GGA-PBE gives GeSi₁₁ (space group P3m1) a ΔEf of 0.0 eV per atom.
LAK predicts that the magnesium zirconium oxide Mg₃Zr₂O₇ (space group Cmc2₁) (remark: doubtful: it includes the strain energy of another functional's geometry) has a ΔEf of -3.3 eV per atom.
rev-vdW-DF2 predicts that Ge2SbGaTe5 (space group P3m1) (-0.75% biaxial strain in the (0001) plane) has a lattice parameter a of 4.163 Å, a c of 16.90 Å, a mass density of 6.381 g/cc, a mean nearest-neighbour (NN) spacing of 2.920 Å, a distance from gallium to the closest atom in its first coordination shell of 2.773 Å and a maximum first-shell bond length around gallium of 3.088 Å.
GGA-PBEsol gives GeZrO₄ (space group Pc) a static εr of 17.
r²SCAN+rVV10 predicts that KY2CuS4 (space group Cmcm) has a cell volume per atom of 22 Å^3/atom. As measured, it has a volume of 22.50 Å³/atom (diffraction).
GGA-PBE predicts that Cs₂HfCl₃I₃ (space group R3m) has a ΔEf of -1.7 eV per atom.
PW91 gives the silver mercury oxide AgHgO (space group P4/mmm) (at 2.5 GPa) a D(E) averaged from about 0.2 eV below to about 0.2 eV above EF of 0.382 states/eV per atom and an avg. Fermi velocity vF of 5.771 10⁵ m/s.
TPSS gives the barium osmium aluminum selenide Ba₂OsAlSe₆ (space group Fm3̄m) a cell volume per atom of 25 Å^3/atom.
GGA-PBE predicts that LiMnPO4 (space group R-3) (remark: not the ground state) has a largest on-site spin moment of 4.558 Bohr magnetons and a total-energy difference E − E_Pnma of 82.70 meV per atom. Measurements on LiMnPO4 (Pnma) find an ordered moment of 4.29 μB (for Mn).
MACE-MPA-0 (machine-learned potential) gives Sr₂SbNbO₆ (space group Pmm2) (remark: doubtful: it relaxed to a cell whose proportions differ from the given one's by over 8%) a cell volume per atom of 17 Å^3/atom.
PET-OMAD-S (machine-learned potential) predicts that the strontium scandium niobium oxide Sr₄ScNbO₈ (space group C2/m) (-0.5% uniaxial strain along [010]) has a strain energy per atom of 0.282 meV per atom and a uniaxial stress σ (positive in tension) of -1.221 GPa.
revPBE gives Na₂SiO₃ (space group Cmc2₁) (-2.4% biaxial strain in the (010) plane) (remark: doubtful) a harmonic mean of the directional hole effective masses of 3.267 m_0.